{"compound": "rock salt HfC", "experiment": "formation enthalpy -208 kJ/mol (fcc metal sublattice, 298 K)", "method": "DFT-PBEsol", "formation energy [eV/atom]": -1.02}
{"compound": "AlHfC2", "space_group": "P-6m2", "method": "DFT (r2SCAN)", "remark": "doubtful", "electron-phonon coupling constant λ": 0.802}
{"compound": "alpha-quartz SiO2", "space_group": "P3121", "experiment": "highest zone-centre phonon 1157 cm⁻¹ (1.5 K, infrared reflectivity fit)", "method": "DFT-PBEsol", "remark": "without LO-TO splitting", "highest zone-center phonon [cm-1]": 1140}
{"compound": "CaPt5", "space_group": "P6/mmm", "method": "DFT-PBEsol", "remark": "doubtful", "resistivity from phonons at 300 K (along c) [μΩ cm]": 12.17}
{"compound": "Heusler ScPd2Al", "space_group": "Fm-3m", "method": "AM05", "density of states within about 0.2 eV of the Fermi level [states/eV per atom]": 0.477, "mean Fermi velocity [10⁵ m/s]": 6.320}
{"compound": "NiCuAl2", "space_group": "P4/mmm", "method": "DFT (LDA)", "bulk modulus [GPa]": 165}
{"compound": "LaCuSb2", "space_group": "P4/nmm", "method": "DFT-PBE", "remark": "doubtful: the k-mesh, or the interpolation on it, may be too coarse", "density of states within about 0.2 eV of the Fermi level [states/eV per atom]": 0.321}
{"compound": "MgCdSe2", "space_group": "P3m1", "method": "HSE06@PBE", "calculated band gap [eV]": 2.24}
{"compound": "RePt", "space_group": "Pmma", "method": "DFT-PBE", "density of states within about 0.2 eV of the Fermi level [states/eV per atom]": 0.922, "mean Fermi velocity [10⁵ m/s]": 3.514, "shear modulus (Hill average) [GPa]": 132.7, "Young's modulus (Hill average) [GPa]": 349.3, "Poisson's ratio (Hill average)": 0.316, "longitudinal speed of sound in a polycrystal [km/s]": 4.845}
{"compound": "hexagonal ReB2", "space_group": "P63/mmc", "system": "at 8 GPa", "method": "revPBE", "density of states within about 0.2 eV of the Fermi level [states/eV per atom]": 0.207}
{"compound": "NbCu2Ir", "space_group": "P4/mmm", "method": "DFT-PBE", "density of states within about 0.2 eV of the Fermi level [states/eV per atom]": 0.949, "mean Fermi velocity [10⁵ m/s]": 3.454}
{"compound": "NiCuAl", "space_group": "P3m1", "method": "MACE-MPA-0 (machine-learned potential)", "elastic constant C44 [GPa]": 50.80, "Poisson's ratio (Hill average)": 0.335, "longitudinal speed of sound in a polycrystal [km/s]": 5.424, "transverse speed of sound in a polycrystal [km/s]": 2.699, "elastic Debye temperature [K]": 389.2}
{"compound": "Cu3Al2InO6", "space_group": "C2/m", "method": "DFT-PBEsol", "electron effective mass [m_e]": 0.59}
{"compound": "antiperovskite Ca3NBi", "space_group": "Pm-3m", "method": "DFT-PBEsol", "bulk modulus [GPa]": 59}
{"compound": "rock salt BaSe", "method": "DFT-PBE", "electron effective mass [m_e]": 0.42}
{"compound": "hexagonal diamond Si", "space_group": "P63/mmc", "system": "strained +1.5% in shear between [1-100] and [11-20]", "experiment": "unstrained Si (4-layer polytype, P63/mmc): band gap 1.2 eV (optical transmission)", "method": "GFN1-xTB (tight binding)", "calculated band gap [eV]": 0.35}